Calculated properties

a L10 platinum manganese(101) slab was studied in r2SCAN, where its surface energy equals 1.76 J/m2.
Within HSE06, orthorhombic CsO6TeV [Imma] is found to have a calculated band gap of 2.87 eV.
Within r2SCAN, hexagonal AsCuLi2 [P63/mmc] is found to have a bulk modulus of 57 GPa.
Within r2SCAN, hexagonal K6Se4Zn [P63mc] is found to have a density of 2.89 g/cm³, an energy above competing phases of -15 meV/atom and a cohesive energy of 2.81 eV/atom.
monoclinic Bi3Cd2PSn2 [C2] was studied in r2SCAN+rVV10, where its volume equals 33.8 Å³/atom.
a tetragonal LaRu2Si2(001) slab [I4/mmm] was studied in PBEsol, where its work function equals 2.21 eV.
Cd3Nb6O11 [P-3m1] was studied in r2SCAN+rVV10, where its net magnetic moment equals 0.00 μB/atom.
Within r2SCAN, rhombohedral Cr2O11Ta2 [R-3m] (remark: without LO-TO splitting) is found to have a highest zone-center phonon frequency of 1087 cm-1.
Within r2SCAN, Ca4Mg3H14 [P-62m] is found to have a net magnetic moment of 0.00 μB/atom.
Within r2SCAN, the (210) surface of In2V2O7 [Fd-3m] is found to have a surface energy of 0.81 J/m2.
Cd2Zn2Te3S [C2] was studied in r2SCAN+rVV10, where its shear modulus equals 20 GPa and its Young's modulus equals 53 GPa.
Cu2CdSnTe3S [Cm] was studied in BSE on r2SCAN, where its linear dichroism of the S K edge equals 0.39 Mb and its depth of the S K edge's first peak under the conduction band by the Bethe-Salpeter equation equals 0.0 eV.
rhombohedral Cd2Hg2MgTe5 [R3m] was studied in r2SCAN+rVV10, where its net magnetic moment equals 0.00 μB/atom.
Within HSE06, of the electrons alone, at long wavelengths, tetragonal InS3Sc [I41/amd] is found to have a refractive index of 2.425 and a birefringence of 0.018.
Within Ziman's formula (on r2SCAN's electron-phonon coupling, with PBEsol's spin-orbit correction), orthorhombic IST (In3SbTe2) [Immm] is found to have a rise of the phonon-limited resistivity with temperature at 300 K in r2SCAN, with any correction for spin-orbit coupling of 0.343 % per K.
Within r2SCAN, triclinic copper tungstate is found to have a largest atomic moment of 0.68 μB, a magnetisation of 0.00 T and a lead of parallel spins over the best other order of -15 meV per magnetic atom. As measured, CuWO4 (P-1) has an ordered moment of 0.67 μB (triclinic cuproscheelite, for Cu).
Within r2SCAN, an orthorhombic Al10CaOs2(010) slab [Cmcm] is found to have a surface energy of 1.47 J/m2.
MnO3V-II was studied in r2SCAN+U, where its volume equals 10.0 Å³/atom.
monoclinic N5Y4Zr [C2/m] was studied in r2SCAN, where its volume equals 14.0 Å³/atom.
Within evGW0 from r2SCAN, monoclinic AuHgS [C2/m] is found to have a least direct gap by evGW0 of 1.67 eV.
Within r2SCAN+U, monoclinic CaF5Fe [P21/c] is found to have a largest atomic moment of 4.03 μB, a magnetisation of 0.00 T and a lead of parallel spins over the best other order of -36 meV per magnetic atom.
trigonal GeLiSbSe3 [P3m1] was studied in r2SCAN+rVV10 with the gap of HSE06, with independent particles, where its highest principal refractive index at 1550 nm equals 4.49.
Within r2SCAN, Ag3Pb [I4/mmm] is found to have a net magnetic moment of 0.00 μB/atom.
Within G0W0@r2SCAN (with r2SCAN's spin-orbit coupling added), orthorhombic Mg3MoN4 [Pmn21] is found to have a calculated least direct gap by G0W0 with spin-orbit coupling of 4.78 eV and a calculated excess of the least direct gap over the band gap by G0W0 with spin-orbit coupling of 0.06 eV.
tetragonal thallium gallium diselenide (TlGaSe2) [I4/mcm] was studied in r2SCAN+rVV10, where its net magnetic moment equals 0.00 μB/atom.
Within r2SCAN, LaPtCd [Cmcm] is found to have a density of 10.02 g/cm³, an energy above competing phases of 34 meV/atom, a cohesive energy of 4.47 eV/atom and a states at Fermi level of 0.47 per eV per atom.
tetragonal SnTe5Tl2 [I4/mcm] was studied in Meep, on r2SCAN+rVV10, where its wire-grid extinction ratio at 248 nm equals 25.4 dB and its wire-grid transmittance at 248 nm equals 50 %.
orthorhombic AsSb2Sc3 [Immm] was studied in r2SCAN, where its shear modulus equals 46 GPa and its Young's modulus equals 114 GPa.
tetragonal CdMg2O3 [I4/mmm] was studied in r2SCAN, where its electronic permittivity by r2SCAN equals 3.77.
Within r2SCAN, an orthorhombic Pd5Sb3Sr2(021) slab [Ibam] is found to have a work function of 3.96 eV.
tetragonal Ba2OTe [P4/nmm] was studied in full matrix elements in PBEsol, on HSE06's bands, where its electron mobility from full matrix elements equals 45 cm²/(V s) and its hole mobility from full matrix elements equals 13 cm²/(V s).
orthorhombic Ag2CdGeSe4 [Pna21] (carriers: electrons) was studied in HSE06 with spin-orbit coupling where it matters, over all directions, where its mean electron effective mass equals 0.12 m_e.